Computed values

crystal	space group	expt.	theory	remark	formation energy [eV atom⁻¹]
Ti4CuInN2	P-6m2	-	rev-vdW-DF2	doubtful: it includes the strain energy of another functional's geometry	-1.11
LaCuSi	P63/mmc	-	HSE	-	-0.69
PdAu$_2$Cu$_9$	P$\bar{3}$m1	-	r2SCAN+SOC	-	-0.08
Ga$_2$AlAsP$_4$	Amm2	-	SCAN	doubtful: it includes the strain energy of another functional's geometry	-0.22
MnGa$_4$	Im$\bar{3}$m	-	PET-OMat-S (machine-learned potential)	-	-0.18
BaCa2Zn2	Cmmm	-	PET-OMat-S (machine-learned potential)	-	-0.20
MgZr$_3$C	Pm$\bar{3}$m	-	GGA-PBEsol	-	-0.38
Zr2Ga	I4/mmm	Zr2Ga (I4/mcm): formation enthalpy -160 kJ/mol (give or take 0.022, by direct synthesis calorimetry)	optB86b-vdW	-	-0.38